Computed values

Formula; Symmetry; Case; Theory; Remark; Result; experimental value
orthorhombic Ta₃N₅ (tantalum(V) nitride); Cmcm; (001)-oriented surface, 5.1 Å slab; RPBE; -; ionization potential 4.7 eV; Ta3N5 (orthorhombic, Cmcm): ionisation energy 6.2 eV (nanostructure, UPS)
trigonal ordered Mg₀.₅Cd₀.₂₅Zn₀.₂₅O; P3m1; -; MACE-MPA-0+D3(BJ) (machine-learned potential); -; energy of formation -2.1 eV per atom; -
orthorhombic MgSiSb₂; Pna2₁; (010)-oriented surface, 9.0 Å slab; HSE06@PBE; -; calculated band gap 1.3 eV; -
HfZrCl8; P2; -; DFT (LDA); doubtful: it includes the strain energy of another functional's geometry; energy of formation -2.0 eV per atom; -